With r2SCAN, we obtain for tetragonal Zr2CN (P4/mmm, No. 123) (biaxially strained by -2.4% in the (001) plane) a density of states within about 0.2 eV of the Fermi level of 0.233 states/eV per atom and a mean Fermi velocity of 8.597 10⁵ m/s.
Calculations on a sheet of AlOCl (on the lattice of VOCl) with PBEsol yield a calculated smallest direct gap of 5.586 eV.
With PBEsol, we obtain for rhombohedral ordered Hf0.2Zr0.8O2 (R-3m, No. 166) a volume of 11 Å³ per atom.
Calculations on tetragonal SnWO4 (P4/mmm, No. 123) (biaxially strained by -2.4% in the (110) plane) with PBE (remark: doubtful) yield an energy relative to the unstrained cell of 22.00 meV/atom.
Calculations on monoclinic ordered Si2.5Ge0.5N4 (Pm, No. 6) with HSE06 yield a calculated band gap of 5.5 eV.
With LDA, we obtain for Co2PtNi (Pmmm) a magnetic moment of 1.1 μB per atom.
Calculations on ThCr2Si2-type Rh2BaAs2 (I4/mmm, No. 139) with PBEsol yield a volume of 21 Å³ per atom.
With Buckingham (force field), we obtain for anatase titanium(IV) oxide (I4_1/amd, No. 141) (uniaxially strained by -1.5% along [001]) (remark: without LO-TO splitting) a highest zone-center phonon of 821 cm⁻¹. In the lab, unstrained TiO2 (anatase, I41/amd) shows a highest zone-centre phonon of 639 cm⁻¹ (powder, Raman).